DFT results

TiNbNi2Zn2 intermetallic (P-3m1), pressure: 10 GPa; LDA; volume: 12.1 Å³ per atom
CuAu intermetallic (P6/mmm); optB86b-vdW; volume: 16.5 Å³ per atom [expt.: CuAu (P4/mmm): volume 14.39 Å³/atom (diffraction)]
In4Se3S2 (C2/m); PBEsol; volume: 24.2 Å³ per atom
Ag2In2SeSTe2 (P1); MS-PBEl; volume: 30.2 Å³ per atom
Ca4AsPO (I4mm); vdW-DF; volume: 23.2 Å³ per atom
scandium indium aluminum nitride Sc2InAl3N6 (P-3m1), under biaxial strain of +1.6% in the (0001) plane; r2SCAN; volume: 10.3 Å³ per atom
lanthanum platinum silicide LaPtSi (I4_1md); HSE12; volume: 22.1 Å³ per atom
herzenbergite (SnS), under biaxial strain of +2% in the (100) plane; PET-OMAD-S (machine-learned potential) (remark: doubtful: it relaxed to a cell whose proportions differ from the given one's by over 8%); volume: 23.9 Å³ per atom [expt.: unstrained SnS (Pnma): volume 24.31 Å³/atom (diffraction)]